DFT results

Within DFT (LDA), LiAg₂Al (space group Fm3̄m) is found to have a bulk modulus of 96 GPa.
ordered Nb₀.₅Ta₀.₅W (space group P4/mmm) was studied in PET-OMat-S (machine-learned potential), where its bulk modulus equals 231 GPa.
Within PET-OMAD-S (machine-learned potential), L10 TiGa (space group P4/mmm) is found to have a bulk modulus of 114 GPa.
Within DFT (PBEsol), ScGa2AlN4 (space group P-4m2) is found to have a bulk modulus of 177 GPa.
Within DFT (PBEsol), inverse perovskite Sr₃NSb is found to have a bulk modulus of 51 GPa.
Within SevenNet-0 (machine-learned potential), NbVCN (space group P3m1) is found to have a bulk modulus of 267 GPa.
Within DFT (PBEsol), MgZn₂O₃ (space group P3m1) (+0.5% strain applied along the [0001] axis) is found to have a bulk modulus of 136 GPa.
Hf₂TaC₃ (space group P3̄m1) was studied in DFT (PBEsol), where its bulk modulus equals 281 GPa.
Within PET-OMat-S (machine-learned potential), rhombohedral NaN₃ (initial structure: R3̄m) is found to have a bulk modulus of 24 GPa. Experimentally, NaN3 (C2/m) has a bulk modulus of 17.56 GPa (equation of state).
Within DFT (PBEsol), w-InN (pressure: 15 GPa) is found to have a bulk modulus of 201 GPa. When InN (wurtzite, P63mc) at ambient pressure is measured, the bulk modulus is 144 GPa (X-ray diffraction).
Within DFT (PBEsol), ZrS (space group P4/nmm) is found to have a bulk modulus of 139 GPa.
Within DFT (LDA), fluorite-type SrCl₂ (space group Fm3̄m) (pressure: 1.5 GPa) is found to have a bulk modulus of 51 GPa. As measured, SrCl2 (fluorite, Fm-3m) at ambient pressure has a bulk modulus of 37.04 GPa (single crystal, 300 K, isothermal, resonance).